Simulation summary

In5P2Sb3 in Imm2
functional: HSE06
theoretical band gap: 0.3 eV

GeSi3C3Sn in P3m1, trigonal, -3% [0001] uniaxial strain, lateral dimensions fixed
functional: GFN1-xTB (tight binding)
density of states within about 0.4 eV of the Fermi level: 0.080 states/eV per atom
energy relative to the unstrained cell: 12.68 meV/atom
uniaxial stress, positive in tension: -9.872 GPa

Pt12Mo in Im-3, cubic
functional: HSE06
remark: doubtful: it includes the strain energy of another functional's geometry
formation energy: -0.1 eV/atom

Ti5In in Cmmm, -0.75% uniaxial strain along [010]
functional: mBEEF
density of states within about 0.2 eV of the Fermi level: 1.304 states/eV per atom

Hf2ZrN2 in R3m, at 2.5 GPa
functional: LAK
density of states within about 0.2 eV of the Fermi level: 0.264 states/eV per atom

S in C2/c, at 6 GPa
functional: PBEsol0
theoretical band gap: 3.4 eV
measured: S (native sulfur, Fddd) at ambient pressure: band gap = 2.6 eV (approximate)

magnesium orthogermanate (Mg2GeO4) in I-42d, tetragonal, +1.5% (001) biaxial strain
functional: HSE06
strain normal to the (001) plane: -1.619 %

Fe2WCSn in P4/mmm, tetragonal
functional: PET-OMat-S (machine-learned potential)
remark: without LO-TO splitting
highest zone-center phonon: 676 cm-1

In2BiTe in P4/mmm
functional: HSE06
elastic constant C13: 19.43 GPa
elastic constant C33: 107.1 GPa
elastic constant C44: 17.16 GPa
Poisson's ratio (Hill average): 0.297

CoPd3In2 in Cm, on the lattice of CoCu3In2
functional: HSE06
magnetic moment: 0.3 μB/atom

ideal β-cristobalite silicon dioxide
functional: non-SCC DFTB (tight binding)
volume: 16 Å³/atom
measured: volume = 15.04 Å³/atom (diffraction)

B2 iron monosilicide
functional: RPA@PBEsol
remark: doubtful: it includes the strain energy of another functional's geometry
formation energy: -0.3 eV/atom
measured: FeSi (P213): formation enthalpy = -80.39 kJ/mol (298 K, calorimetry by Körber and Oelsen)